At the GGA-PBEsol level, BaPbZn2Sb2F2 (No. 11) (2/2 superlattice) (remark: doubtful: the gap is so narrow that the bands may be crossed or inverted) shows a calculated energy band gap of 0.03 eV.
According to HSE, MoWAg2CuAl3 (No. 99) (1/1 superlattice) has a calculated energy band gap of 0.00 eV.
At the HSE level, NiZn3 (No. 139) shows a calculated energy band gap of 0.00 eV.
At the HISS level, Co2Cu3Pd3 (No. 47) (1/1 superlattice) shows a calculated energy band gap of 0.00 eV.
According to WC, ScGaGeTe (No. 11) (2/2 superlattice) has a calculated energy band gap of 0.00 eV.
According to HISS, V4MoWMnFe (Pmm2) (1 + 1 superlattice) has a calculated energy band gap of 0.00 eV.
In the lab, Zn2PN3 (Cmc21) shows a band gap of 3.8 eV (powder, 295 K, diffuse reflectance). According to HSE, Zn2PN3 (No. 36) has a calculated energy band gap of 4.17 eV.
At the DFT-LDA level, Hf2CoIrNi2Si6 (R3m) (1 + 1 superlattice) shows a calculated energy band gap of 0.00 eV.
In experiments on Fe3Al (Fm-3m), the band gap is 0 eV (metallic, no gap). According to PBEsol+DMFT, triiron aluminide (Fe3Al) (No. 223) has a calculated energy band gap of 0.00 eV.
According to HSE, La2Au8InAg (No. 115) (2/2 superlattice) has a calculated energy band gap of 0.00 eV.
At the HSE06+D3(BJ) level, vanadium(IV) selenide (VSe2) (No. 160) shows a calculated energy band gap of 0.00 eV.
According to HSE, Hf3Zr3Pt4Ni2 (No. 2) (2/2 superlattice) has a calculated energy band gap of 0.00 eV.
According to rVV10, CdSSe2 (No. 12) has a calculated energy band gap of 0.00 eV.
At the GGA-PBEsol level, dititanium carbide (Ti2C) (No. 141) shows a calculated energy band gap of 0.00 eV.
At the HSE level, ordered Nb3Te0.5S0.5 (No. 147) (3/3 superlattice) shows a calculated energy band gap of 0.00 eV.
According to r²SCAN, SrPbH2O2ClBr (P3m1) (2 + 2 superlattice) has a calculated energy band gap of 3.26 eV.